Calculated properties

Calculations on CuFr₂F₅ (space group P4/mmm) with MVS yield a density of states within about 0.2 eV of the Fermi level of 0.493 states/eV per atom, a spin polarisation near the Fermi level of 37.31 % and a largest spin moment on one atom of 1.086 μB.
Calculations on Ag₃Y₂ (space group I4/mmm) with PBEsol yield a density of states within about 0.2 eV of the Fermi level of 0.654 states/eV per atom, a shear modulus (Hill average) of 28.00 GPa, a Young's modulus (Hill average) of 75.39 GPa, an elastic constant C11 of 99.06 GPa, an elastic constant C12 of 75.53 GPa and an elastic constant C13 of 68.87 GPa.
With r²SCAN+SOC, we obtain for MoZr₄ (space group C2/m) (at the lattice parameters of Ta₄Mo) a density of states within about 0.2 eV of the Fermi level of 1.063 states/eV per atom.
Calculations on AlCuRh₂ (space group Fm-3m) with WC yield a density of states within about 0.2 eV of the Fermi level of 0.998 states/eV per atom and a mean Fermi velocity of 3.433 10⁵ m/s.
With rev-vdW-DF2, we obtain for ZnRh₂Ba (space group R-3m) a density of states within about 0.2 eV of the Fermi level of 0.705 states/eV per atom and a mean Fermi velocity of 2.060 10⁵ m/s.
With r2SCAN, we obtain for TaTi₂Ge₃ (space group Pmmm) a density of states within about 0.2 eV of the Fermi level of 0.649 states/eV per atom and a resistivity times mean free path, ρλ (mean over directions) of 9.454 10⁻¹⁶ Ω m².
With HSE06, we obtain for CuMgO₂ (space group Cmme) (+3% [010] uniaxial strain) a density of states within about 0.2 eV of the Fermi level of 0.178 states/eV per atom, an energy relative to the unstrained cell of 6.101 meV/atom and a uniaxial stress, positive in tension of 6.305 GPa.
With PBEsol, we obtain for Ag₂MgBa₃ (space group P4/mmm) (at the lattice parameters of Ca₃MgAg₂) a density of states within about 0.2 eV of the Fermi level of 0.946 states/eV per atom, a Drude plasma energy (mean over directions) of 4.514 eV, a Drude plasma energy (in the basal plane) of 4.509 eV, a Drude plasma energy (along c) of 4.523 eV, a resistivity times mean free path, ρλ (mean over directions) of 11.78 10⁻¹⁶ Ω m² and a resistivity times mean free path, ρλ (in the basal plane) of 11.63 10⁻¹⁶ Ω m².
With HSE12s, we obtain for ZnAuPd (space group I4mm) (+0.75% (001) biaxial strain) a density of states within about 0.2 eV of the Fermi level of 0.279 states/eV per atom, a mean Fermi velocity of 10.24 10⁵ m/s, an energy relative to the unstrained cell of 0.503 meV/atom and a mean in-plane stress, positive in tension of 0.686 GPa.
With PBEsol, we obtain for ordered Mo₀.₂₅W₀.₇₅ (space group Immm) (-2% (010) biaxial strain) a density of states within about 0.2 eV of the Fermi level of 0.491 states/eV per atom, a mean Fermi velocity of 7.481 10⁵ m/s, an energy relative to the unstrained cell of 22.77 meV/atom and a mean in-plane stress, positive in tension of -12.21 GPa.
With AM05, we obtain for AlIn₂Hf₃ (space group P4/mmm) a density of states within about 0.2 eV of the Fermi level of 0.688 states/eV per atom.
Calculations on Sn₂ZnCuO₆ (space group R3) with TASK (remark: doubtful: the cell's symmetry or starting geometry may have kept it from a lower structure) yield a density of states within about 0.2 eV of the Fermi level of 0.430 states/eV per atom and a spin polarisation near the Fermi level of -100 %.
Calculations on SrPtGe3 (space group I4mm) (on the lattice of SrNiGe3) with r2SCAN yield a density of states within about 0.2 eV of the Fermi level of 0.289 states/eV per atom.
With r²SCAN+SOC, we obtain for Al₃RhPtRu (space group Amm2) a density of states within about 0.2 eV of the Fermi level of 0.359 states/eV per atom.
Calculations on Ga₃InAsSb₃ (space group R3m) with PBEsol yield a density of states within about 0.2 eV of the Fermi level of 0.062 states/eV per atom, a shear modulus (Hill average) of 27.07 GPa, a Young's modulus (Hill average) of 69.06 GPa, an elastic constant C11 of 88.91 GPa, an elastic constant C12 of 33.99 GPa and an elastic constant C13 of 27.90 GPa.
Calculations on Pd2AgZn (space group Fm-3m) with HISS yield a density of states within about 0.2 eV of the Fermi level of 0.130 states/eV per atom.
With PBEsol, we obtain for Ag₂LaSi₂ (space group I4/mmm) a density of states within about 0.2 eV of the Fermi level of 0.260 states/eV per atom, a Drude plasma energy (mean over directions) of 4.367 eV, a Drude plasma energy (in the basal plane) of 4.379 eV, a Drude plasma energy (along c) of 4.343 eV, a resistivity times mean free path, ρλ (mean over directions) of 19.01 10⁻¹⁶ Ω m² and a resistivity times mean free path, ρλ (in the basal plane) of 20.38 10⁻¹⁶ Ω m².
Calculations on MgZrPdAg (space group F-43m) with HSE06 yield a density of states within about 0.2 eV of the Fermi level of 0.664 states/eV per atom, a mean Fermi velocity of 4.835 10⁵ m/s, a shear modulus (Hill average) of 32.07 GPa, a Young's modulus (Hill average) of 87.77 GPa, an elastic constant C11 of 141.3 GPa and an elastic constant C12 of 96.06 GPa.
In experiments on unstrained FeB (Pnma), the ordered moment is 1.1 μB (for Fe, 4 K, magnetisation). With WC, we obtain for FeB (space group Cmcm) (-1.2% biaxial strain in the (001) plane) a density of states within about 0.2 eV of the Fermi level of 0.768 states/eV per atom, a mean Fermi velocity of 2.849 10⁵ m/s, a spin polarisation near the Fermi level of -46.18 % and a largest spin moment on one atom of 1.448 μB.
Calculations on bcc Ta (+1.2% [111] uniaxial strain) with HISS+SOC yield a density of states within about 0.2 eV of the Fermi level of 1.031 states/eV per atom, a mean Fermi velocity of 6.838 10⁵ m/s, an energy relative to the unstrained cell of 2.056 meV/atom and a uniaxial stress, positive in tension of 3.031 GPa.
Calculations on VPd6In (space group P4/mmm) with SCAN yield a density of states within about 0.2 eV of the Fermi level of 0.643 states/eV per atom, a spin polarisation near the Fermi level of 34.77 % and a largest spin moment on one atom of 1.388 μB.
Calculations on ZnPt₃V₂ (space group P4/mmm) (+0.75% [001] uniaxial strain) with HSE06 yield a density of states within about 0.2 eV of the Fermi level of 0.389 states/eV per atom, an energy relative to the unstrained cell of 0.766 meV/atom and a uniaxial stress, positive in tension of 1.985 GPa.
Calculations on In₂AuIr (space group Fm-3m) with TPSS yield a density of states within about 0.2 eV of the Fermi level of 0.426 states/eV per atom and a mean Fermi velocity of 8.330 10⁵ m/s.
Calculations on PbGe₃Si (space group Imm2) with PBEsol yield a density of states within about 0.2 eV of the Fermi level of 0.112 states/eV per atom.
Calculations on Ta₂Si (space group I4/mcm) (-1.2% (110) biaxial strain) with r²SCAN+rVV10 yield a density of states within about 0.2 eV of the Fermi level of 0.488 states/eV per atom.
With PBEsol, we obtain for La2CrNiO6 (space group R-3) a density of states within about 0.2 eV of the Fermi level of 0.593 states/eV per atom, a spin polarisation near the Fermi level of 99.98 %, a shear modulus (Hill average) of 59.20 GPa, a Young's modulus (Hill average) of 160.5 GPa, an elastic constant C11 of 270.9 GPa and an elastic constant C12 of 160.0 GPa.
Calculations on HfBaSb₂ (space group R-3m) with SCAN yield a density of states within about 0.2 eV of the Fermi level of 0.196 states/eV per atom and a mean Fermi velocity of 5.757 10⁵ m/s.
Calculations on GaBa₂ (space group I4/mmm) with PBEsol yield a density of states within about 0.2 eV of the Fermi level of 0.718 states/eV per atom, a mean Fermi velocity of 4.861 10⁵ m/s, a shear modulus (Hill average) of 11.60 GPa, a Young's modulus (Hill average) of 28.15 GPa, an elastic constant C11 of 39.52 GPa and an elastic constant C12 of 13.95 GPa.
Calculations on AlTiN₂ (space group I4₁/amd) with HSE06 yield a density of states within about 0.2 eV of the Fermi level of 0.203 states/eV per atom.
With r2SCAN, we obtain for PdSrP (space group P-6m2) a density of states within about 0.2 eV of the Fermi level of 0.394 states/eV per atom and a mean Fermi velocity of 6.839 10⁵ m/s.
Calculations on GaCu₃Hf₂ (space group R-3m) with HSE06 yield a density of states within about 0.2 eV of the Fermi level of 0.458 states/eV per atom, a spin polarisation near the Fermi level of 14.63 % and a largest spin moment on one atom of 0.789 μB.
With PBEsol, we obtain for CuAuLa₂Ge₂ (space group P-6m2) a density of states within about 0.2 eV of the Fermi level of 0.476 states/eV per atom, a shear modulus (Hill average) of 45.65 GPa, a Young's modulus (Hill average) of 116.7 GPa, an elastic constant C11 of 175.9 GPa, an elastic constant C12 of 66.94 GPa and an elastic constant C13 of 59.14 GPa.